Simulation summary

1. 2H-tungsten diselenide (space group P63/mmc, No. 194), biaxially strained by -3.6% in the (0001) plane: PET-OMat-S+D3(BJ) (machine-learned potential) minimum optical phonon frequency ω_min at the Γ point (imaginary modes negative) 22.03 cm⁻¹
2. HfS3Se5Sn3 (space group P3m1, No. 156): rev-vdW-DF2 volume 24.8 Å^3/atom
3. CdNaSb (space group Pnma, No. 62), biaxially strained by -2.4% in the (100) plane: r2SCAN longest Cd–X distance (X = first-shell neighbor) 3.010 Å, out-of-plane strain normal to (100) 1.624 %
4. ordered Ti0.5Zr0.5Ge (space group P-6m2, No. 187): r2SCAN+rVV10 (remark: doubtful: it includes the strain energy of another functional's geometry) ΔHf -0.43 eV per atom
5. vacancy-ordered double perovskite Cs2PbCl6 (space group Fm-3m), at 6 GPa: PBE minimum optical phonon frequency ω_min at the Γ point (imaginary modes negative) 62.54 cm⁻¹, linear birefringence (e-ray index minus o-ray index) 0.000
6. 51R-silicon carbide, biaxially strained by +4.5% in the (0001) plane: PBEsol theoretical direct band gap 2.836 eV; vs experiment: unstrained SiC (3C, F-43m): smallest direct gap 6.0 eV (298 K)
7. GaInO3 II, P = 3 GPa: PBEsol lattice parameter a 3.311 Å, unit-cell parameter c 11.98 Å, ρ_calc 6.793 g/cc, mean NN distance 1.979 Å; vs experiment: GaInO3 (P63/mmc) at ambient pressure: a = 3.31, c = 12.039 Å (diffraction)
8. Rh (space group Fm-3m), at 9 GPa: PET-OMat-S (machine-learned potential) volume 13.6 Å^3/atom; vs experiment: Rh (Fm-3m) at ambient pressure: volume 13.75 Å³/atom (diffraction)